CuPt-ordered In2AsSb was studied in CHGNet 0.3.0 (machine-learned potential), where its atomic volume equals 32.7 Å3/atom.
Within MACE-MPA-0 (machine-learned potential), ZrHfSn2O6 (P4/mmm, No. 123) is found to have an atomic volume of 14.5 Å3/atom.
NbTiLaLiO6 (F-43m, No. 216) was studied in PBEsol, where its atomic volume equals 12.0 Å3/atom.
GaCu2Sr (R-3m, No. 166) was studied in r2SCAN, where its atomic volume equals 20.8 Å3/atom. Measurements on GaCu2Sr (R-3m) find a volume of 20.96 Å³/atom (diffraction).
Ga5AlP6 (P3m1) was studied in GFN1-xTB (tight binding), where its atomic volume equals 22.3 Å3/atom.
Within PBE, rock-salt TiN is found to have an atomic volume of 9.6 Å3/atom. In the lab, it shows a volume of 9.51 Å³/atom (diffraction).
Ag3Cd (P63/mmc) (-0.75% uniaxial strain along [0001]) was studied in PBE, where its atomic volume equals 18.2 Å3/atom.
Within LDA, Zn2CdMgO4 (I4/mmm, No. 139) is found to have an atomic volume of 10.3 Å3/atom.
Within optB88-vdW, LaB6 (Pm-3m, No. 221) (+0.75% [001] uniaxial strain) is found to have an atomic volume of 10.4 Å3/atom. In the lab, unstrained LaB6 (Pm-3m) shows a volume of 10.26 Å³/atom (diffraction).
PbSiGe6 (Amm2) (+1.6% uniaxial strain along [010]) was studied in PBEsol, where its atomic volume equals 25.4 Å3/atom.
Within rev-vdW-DF2, Ge2BiSbTe5 (R3m, No. 160) is found to have an atomic volume of 31.3 Å3/atom.
WCoSr2S6 (Fm-3m, No. 225) was studied in PBE, where its atomic volume equals 20.8 Å3/atom.
AlGaN2 (P3m1, No. 156) (-0.75% [0001] uniaxial strain) was studied in PBE, where its atomic volume equals 11.1 Å3/atom.
Within PET-OMAD-S+D3(BJ) (machine-learned potential), Li2CuCl3 (P-3m1) is found to have an atomic volume of 15.3 Å3/atom.
ZnTi4GeC2 (P-6m2, No. 187) was studied in vdW-DF2, where its atomic volume equals 14.6 Å3/atom.
C15 CaAl2 (Fd-3m) was studied in TPSS, where its atomic volume equals 21.2 Å3/atom. As measured, it has a volume of 21.49 Å³/atom (diffraction).
Within GFN1-xTB (tight binding), Mo2WTaSe8 (Pmm2, No. 25) ((010)-plane biaxial strain: -1.2%) is found to have an atomic volume of 18.7 Å3/atom.
Zn5S2Se2Te (I-4m2, No. 119) was studied in optB88-vdW, where its atomic volume equals 23.7 Å3/atom.
Lu2AgTl (Fm-3m) (at 3 GPa) was studied in optB88-vdW, where its atomic volume equals 23.1 Å3/atom.
Within rigid-ion Morse (force field), TiSrO3 (Amm2, No. 38) (remark: doubtful) is found to have an atomic volume of 12.1 Å3/atom. When TiSrO3 (Pm-3m) is measured, the volume is 11.91 Å³/atom (diffraction).
Within PBE, GdLaO2S (P3m1, No. 156) is found to have an atomic volume of 18.6 Å3/atom.
anti-Th3P4-type Bi3La4 was studied in LDA, where its atomic volume equals 32.1 Å3/atom.
Within PBE, L12-ordered PtFe3 (pressurized to 6 GPa) is found to have an atomic volume of 12.6 Å3/atom. When PtFe3 (Pm-3m) at ambient pressure is measured, the volume is 12.97 Å³/atom (diffraction).
Ti3HfO8 (C222, No. 21) ((001)-plane biaxial strain: -3%) was studied in PBEsol, where its atomic volume equals 11.6 Å3/atom.